Simulation summary

At the r2SCAN meta-GGA level, Tl<sub>8</sub>Ge<sub>5</sub>O<sub>14</sub> [R-3c] shows a volume of 19.8 Å³ per atom.
At the r2SCAN meta-GGA level, BaCu4Ag [Cmmm] shows a shear modulus of 23 GPa and a Young's modulus of 62 GPa.
According to r²SCAN+rVV10, SrO [Pm-3m] has a volume of 14.7 Å³ per atom. As measured, SrO (Fm-3m) has a volume of 14.99 Å³/atom (diffraction).
At the r2SCAN meta-GGA level, the (10-12) facet of Nb<sub>2</sub>Co<sub>3</sub>Al [P6<sub>3</sub>/mmc] shows a surface energy of 2.59 J/m².